Calculated properties

- cubic CsPbCl₃ [Pm-3m], on the lattice of CsPbBr3: GLLB-SC mean electron effective mass 0.38 electron masses
- RbNaRuF6 [P312]: GGA-PBEsol net magnetic moment 0.22 μB per atom
- C12H6N2O2S [P21/c]: PBE0 theoretical smallest direct gap 4.086 eV
- monoclinic K₃AsP₂ [C2/c], +1.6% uniaxial strain along [100], other dimensions held: LDA (remark: doubtful) hole mass (harmonic mean over directions) 2.311 m_e
- orthorhombic CdF₂ [Pnma], +3% biaxial strain in the (010) plane: HSE06 theoretical band gap 4.85 eV [experiment: unstrained CdF2 (Fm-3m): band gap = 8.0 eV (approximate value)]
- NbSn2S6 [C2/m], +1.5% uniaxial strain along [001]: rev-vdW-DF2 density of states within about 0.2 eV of the Fermi level 0.224 states/eV per atom, energy relative to the unstrained cell 0.428 meV/atom, uniaxial stress, positive in tension 0.507 GPa
- tetragonal Ru₅CoNi₂ [I4/mmm]: r²SCAN volume 12.6 Å³ per atom
- Ti3VO8 [Immm], -1.5% biaxial strain in the (100) plane: r²SCAN net magnetic moment 0.08 μB per atom
- triclinic Zr₂CrWTa₄C₈ [P-1], +3% biaxial strain in the (001) plane: GGA-PBEsol net magnetic moment 0.12 μB per atom
- galena (PbS) [Fm-3m], +1% biaxial strain in the (110) plane: PET-MAD-S 1.6 (machine-learned potential) volume 27.1 Å³ per atom [experiment: unstrained PbS (Fm-3m): volume = 26.15 Å³/atom (diffraction)]
- rhombohedral MgCdHg₂S₄ [R3m]: PET-MAD-S 1.6+D3(BJ) (machine-learned potential) volume 24.7 Å³ per atom
- orthorhombic Nb₅Mo [Cmmm]: HSE06 theoretical band gap 0.00 eV
- monoclinic CoVO₄ [P2/c]: SevenNet-l3i5 (machine-learned potential) lowest optical phonon at the zone centre (negative if imaginary) 76.48 cm⁻¹
- trigonal Ba₃Mg₄Zn₂Sb₆ [P31m], -2.4% uniaxial strain along [11-20]: PET-MAD-S 1.6 (machine-learned potential) energy relative to the unstrained cell 3.567 meV/atom, uniaxial stress, positive in tension -1.515 GPa
- Ni2Co3Cu3Al2 [Pm]: r²SCAN density of states within about 0.2 eV of the Fermi level 0.668 states/eV per atom, spin polarisation near the Fermi level -51.11 %, largest spin moment on one atom 2.033 μB
- orthorhombic KCNS, +3% uniaxial strain along [100], other dimensions held: GGA-PBEsol (remark: doubtful) hole mass (harmonic mean over directions) 1.565 m_e